Calculated properties

CaCrMnP2 [I-4m2, #119] (under biaxial strain of -1.5% in the (100) plane) was studied in vdW-DF2, where its net magnetization equals 0.60 μB/atom.
Ag3Ti2 [C2/m, #12] was studied in DFT (r2SCAN), where its net magnetization equals 0.66 μB/atom.
Within DFT (r2SCAN), Br5K2MoO [I4mm, #107] is found to have a net magnetization of 0.11 μB/atom.
Within DFT (r2SCAN), ilmenite NiTiO3 [R-3] (-1% uniaxial strain along [0001]) (remark: not the ground state) is found to have a net magnetization of 0.40 μB/atom. In experiments on unstrained NiTiO3 (R-3), the saturation moment per atom is 0.446 μB (in a saturating field, 1.5 K, pulsed-field magnetisation).
Within hybrid DFT (HSE06), HfIrPtNi [Pmmm] (on the lattice of TiIrPtNi) is found to have a net magnetization of 0.20 μB/atom.
Within DFT (r2SCAN), MnSiO3 [R-3] (on the lattice of MnGeO3) is found to have a net magnetization of 0.00 μB/atom.
Fe2RuZn3 [P4/mmm, #123] (cell parameters taken from Fe2RuAl3) was studied in HSEsol (remark: doubtful: it relaxed to a cell whose proportions differ from the given one's by over 8%), where its net magnetization equals 1.06 μB/atom.
Within hybrid DFT (HSE06), GdHO [P4/nmm, #129] is found to have a net magnetization of 2.33 μB/atom.
Within HSE12, C5Hf3NV3 [P4/mmm, #123] (remark: doubtful) is found to have a net magnetization of 0.27 μB/atom.
Within hybrid DFT (HSE06), CoPt3 [I4/mmm] is found to have a net magnetization of 0.89 μB/atom. In experiments on Co0.25Pt0.75 (Pm-3m), the saturation moment per atom is 0.7 μB.
Within DFT (r2SCAN), CoMoRu2 [P4/mmm, #123] (cell parameters taken from TaRu2Co) is found to have a net magnetization of 0.12 μB/atom.
Fe3GaPb2 [P6/mmm, #191] was studied in BEEF-vdW, where its net magnetization equals 0.00 μB/atom.
Within WC, L12 CrPt3 is found to have a net magnetization of 0.66 μB/atom. Experimentally, CrPt3 (Pm-3m) has a saturation moment per atom of 0.545 μB (Cu3Au type, 0 K, ordered state).
Within HISS, AlEu2Ga [R3m, #160] is found to have a net magnetization of 3.83 μB/atom.
Within DFT-LDA, Au6TaV [Cmmm, #65] is found to have a net magnetization of 0.25 μB/atom.
Within DFT (r2SCAN), pyrochlore Lu2O7V2 (pressurized to 9 GPa) is found to have a net magnetization of 0.18 μB/atom. As measured, Lu2O7V2 (pyrochlore, Fd-3m) at ambient pressure has a saturation moment per atom of 0.169 μB (4.2 K).
Ag2Ti [I4/mmm, #139] was studied in DFT (PBEsol), where its net magnetization equals 0.15 μB/atom.
Al6MnReRh4 [I4/mmm, #139] was studied in DFT-LDA, where its net magnetization equals 0.24 μB/atom.
Cu4InNb [F-43m, #216] was studied in PBEsol+SOC (remark: doubtful: a missing or small moment may come from starting with too little spin, or none), where its net magnetization equals 0.00 μB/atom.
Within EV93, Ba2CoCu2O2S2 [I4/mmm, #139] (pressurized to 9 GPa) is found to have a net magnetization of 0.20 μB/atom.
Within DFT (r2SCAN), Mn5Si [R32, #155] is found to have a net magnetization of 2.89 μB/atom.
Within DFT-LDA, MoSSe3V [P3m1, #156] (cell parameters taken from NbMoSSe3) is found to have a net magnetization of 0.14 μB/atom.
Within DFT (PBEsol), CrF6Y [Fm-3m, #225] is found to have a net magnetization of 0.38 μB/atom.
infinite-layer LaNiO2 (under biaxial strain of -3% in the (100) plane) was studied in LDA (VWN), where its net magnetization equals 0.00 μB/atom.